Task: estimate the vdW-DF-cx result for α-PbF₂ in No. 62.
Answer: calculated Eg^dir 4.448 eV
Experiment gives PbF2 (CaF2 type, Fm-3m) a band gap of 5.0 eV (approximate).

Q: What does HSE06@PBE give for θ-Al₂O₃ in No. 12?
A: The calculated Eg^dir is 6.572 eV.
As measured, Al2O3 (α, R-3c) has a band gap of 8.7 eV (single crystal).

Task: estimate the HSE06@PBE result for Sn₃Ge₃Si₆N₁₆ in No. 1 (-0.75% biaxial strain in the (010) plane).
Answer: calculated Eg^dir 4.147 eV

Q: What does PBE give for Cu₂InGaS₄ in No. 82?
A: The calculated Eg^dir is 0.490 eV.

Q: What does HSE06 give for ordered Mg₀.₅Zn₀.₅O in No. 31?
A: The calculated Eg^dir is 3.474 eV.
In the lab, Mg0.5Zn0.5O (alloy, P63mc) shows a band gap of 4.5 eV (film).

Q: What does rev-vdW-DF2 give for WMoS₃Se in No. 160 (-1.5% biaxial strain in the (0001) plane)?
A: The calculated Eg^dir is 1.291 eV.

Task: estimate the HSE06@PBE result for Al2PAs in R3m (+3% biaxial strain in the (0001) plane).
Answer: calculated Eg^dir 2.385 eV

Task: estimate the HSE06 result for Nb₂O₅ in No. 55 (+1.5% biaxial strain in the (001) plane).
Answer: calculated Eg^dir 3.916 eV
In experiments on unstrained Nb2O5 (orthorhombic, Pbam), the band gap is 3.5 eV.